When a tellurium dopant on an antimony site (TeSb) (site 5 of 6) in Ga5AlSb6 (Pm) (1 in 12) is calculated with r2SCAN, the calculated largest gap near E_F is 0.308 eV and the calculated energy separation between the highest filled and lowest empty states is 0.000 eV.
When a phosphorus dopant on a selenium site (PSe) (next to 3 Cd and 1 Mg) in MgCd5S2Se4 (R3) (1 in 8) is calculated with LDA (remark: doubtful: the moment doesn't fit the electron count, so bands are partly filled on this k-mesh), the calculated largest gap near E_F is 0.511 eV and the calculated energy separation between the highest filled and lowest empty states is 0.000 eV.
We ran HSE06 on Cd6ZnTe7 (R3m) and found that its calculated largest gap near E_F is 1.618 eV and its calculated energy separation between the highest filled and lowest empty states is 1.618 eV.
When Se36S17I (C2) is calculated with LC-ωPBE (remark: doubtful), the calculated largest gap near E_F is 4.910 eV and the calculated energy separation between the highest filled and lowest empty states is 4.910 eV.
When BeZnGe2As4 (I-42m) is calculated with HSE06, the calculated largest gap near E_F is 0.514 eV and the calculated energy separation between the highest filled and lowest empty states is 0.514 eV.
When a chromium dopant on a tungsten site (CrW) in a sheet of WMo2S6 (1 in 4) is calculated with HSE06, the calculated largest gap near E_F is 1.911 eV and the calculated energy separation between the highest filled and lowest empty states is 1.911 eV.
We ran DD-r2SCANH on a neutral Se vacancy (site 6 of 6) in Mg3CdZn2Se6 (Cm) (36-atom cell) and found that its calculated largest gap near E_F is 3.272 eV and its calculated energy separation between the highest filled and lowest empty states is 3.272 eV.
When Zn4SSe3 (I-42m) is calculated with HSE06, the calculated largest gap near E_F is 2.622 eV and the calculated energy separation between the highest filled and lowest empty states is 2.622 eV.
We ran GW (G0W0 from r2SCAN) on a zinc dopant on a thallium site (ZnTl) in Tl2ReCl6 (Fm-3m) (1 in 8) (remark: not the ground state; doubtful: the cell's symmetry or starting geometry may have kept it from a lower structure) and found that its calculated largest gap near E_F is 1.100 eV and its calculated energy separation between the highest filled and lowest empty states is 1.100 eV.
We ran HSE06+D3(BJ) on substitutional beryllium (BeS) (site 1 of 2) in S (P3_2) (1 in 27) and found that its calculated largest gap near E_F is 2.705 eV and its calculated energy separation between the highest filled and lowest empty states is 2.705 eV. Experiment gives undoped S (Fddd) a band gap of 2.5 eV.
We ran r2SCAN0 on Ga4Al4N7P (Cm) and found that its calculated largest gap near E_F is 1.859 eV and its calculated energy separation between the highest filled and lowest empty states is 1.859 eV.
When a phosphorus dopant on an oxygen site (PO) in Sr3SiO (Pnma) (12.5% P) is calculated with PBEsol, the calculated largest gap near E_F is 0.438 eV and the calculated energy separation between the highest filled and lowest empty states is 0.000 eV. In experiments on undoped Sr3SiO (Pnma), the band gap is 0.84 eV (powder, diffuse reflectance).